Simulation summary

PbSnHgSe3 in P21/m | PBEsol | theoretical smallest direct gap: 0.463 eV
ordered Mg0.5Cd0.5S in Pmc2_1 | SCAN | theoretical smallest direct gap: 2.673 eV
CsScH2P2O8 in P21/c, +1.5% uniaxial strain along [100] | r2SCAN+D3(BJ) | theoretical smallest direct gap: 5.624 eV
Ag2ZnGeSe2Te2 in C2, on the lattice of Ag2ZnSiSe2Te2 | PBEsol+D3(BJ) (remark: doubtful: the gap is so narrow that the bands may be crossed or inverted) | theoretical smallest direct gap: 0.047 eV
In4Ga2Se5S in P3m1, at 6 GPa | GLLB-SC | theoretical smallest direct gap: 1.247 eV
Bi2Te3O10 in C2/c, (001) in-plane biaxial strain of -2.25% | TASK | theoretical smallest direct gap: 3.637 eV
K2CdZnF6 in Fm-3m, on the lattice of Rb2CdZnF6 | HSE06 | theoretical smallest direct gap: 5.436 eV
N in P63/mmc, +2% biaxial strain in the (0001) plane | DD-r2SCANH | theoretical smallest direct gap: 14.70 eV; vs experimental value: N2 (Pa-3): optical gap = 8.5 eV (film, 6 K, VUV absorption)
Cu2HgSiTe3S in Pc | HSE06 | theoretical smallest direct gap: 1.122 eV
ordered Cd0.5Zn0.5Se0.25Te0.75 in P3m1 | HSE06 | theoretical smallest direct gap: 1.051 eV
BaIn4O7 in Pmmn | mBJ | theoretical smallest direct gap: 3.481 eV
RuN3O3Br in P6_3mc, at the lattice parameters of FeN3O3Br | rVV10 | theoretical smallest direct gap: 0.982 eV
C18H14O2Se2 in P-1, (001) in-plane biaxial strain of -1.5% | r2SCAN50 | theoretical smallest direct gap: 3.978 eV
Ge2S3H2 in R-3, (0001) in-plane biaxial strain of -1.5% | evGW@r2SCAN | theoretical smallest direct gap: 5.281 eV
Al5P4Sb in R3m, +1.5% uniaxial strain along [0001] | HSE06 | theoretical smallest direct gap: 1.481 eV | energy relative to the unstrained cell: 2.203 meV/atom | uniaxial stress, positive in tension: 2.214 GPa
BiF3 (bismuth trifluoride) in P6_3/mmc, 5 GPa | PBEsol | theoretical smallest direct gap: 5.372 eV
O3-NaCoO2 in R-3m, -0.5% uniaxial strain along [1-100] | WC | theoretical smallest direct gap: 0.840 eV
MgCd2Hg2Te5 in Imm2, +4.5% biaxial strain in the (001) plane | SCAN+rVV10 | theoretical smallest direct gap: 0.170 eV
ordered Sb2S0.5Se1.5Te in R3m, (0001) in-plane biaxial strain of -3% | sX-LDA | theoretical smallest direct gap: 0.571 eV
LaVO3 in C2/m | HSE06 | theoretical smallest direct gap: 2.568 eV | largest spin moment on one atom: 1.586 μB; vs experimental value: LaVO3 (phase not stated): ordered moment = 1.31 μB (for V, 4.2 K)
2H-copper aluminum oxide in P6_3/mmc, +2.4% [11-20] uniaxial strain | DD-r2SCANH | theoretical smallest direct gap: 4.307 eV
Pb3Hg2S3Te2 in I-4m2, at the lattice parameters of Cd3Hg2S3Te2 | HSE06 | theoretical smallest direct gap: 1.131 eV
ordered CuZn0.5Cd0.5GaS3 in P1, (001) in-plane biaxial strain of +1.2% | LDA | theoretical smallest direct gap: 0.447 eV
HfTiMo2O10 in P-1, +2.4% uniaxial strain along [001], other dimensions held | r2SCAN | theoretical smallest direct gap: 2.601 eV
In2GaAlN4 in Amm2 | B3PW91 | theoretical smallest direct gap: 2.191 eV | median energy of the optical transitions: 8.116 eV
AgSeO3 in P2_1/m, at the lattice parameters of AgTeO3 | PBEsol | theoretical smallest direct gap: 0.481 eV
VNO2F6 in Cmmm, 2 GPa | r2SCAN+D3(BJ) | theoretical smallest direct gap: 3.489 eV
HgAlBr4 in P-1 | HSE06+D3(BJ) | theoretical smallest direct gap: 3.484 eV | hole mass (harmonic mean over directions): 1.168 m_e
C4H11NO2 in P2_1/c, 1.5 GPa | HSE06+D3(BJ) | theoretical smallest direct gap: 7.051 eV | hole mass (harmonic mean over directions): 1.374 m_e
PdS2Br6 in P-1, 2 GPa | B1WC | theoretical smallest direct gap: 2.069 eV
PdO2F2 in P-1 | rev-vdW-DF2 | theoretical smallest direct gap: 0.977 eV
Pb2Zr3O8 in C2/m, (010) in-plane biaxial strain of +1.5% | HSE06 | theoretical smallest direct gap: 4.725 eV | energy relative to the unstrained cell: 1.986 meV/atom | mean in-plane stress, positive in tension: 1.575 GPa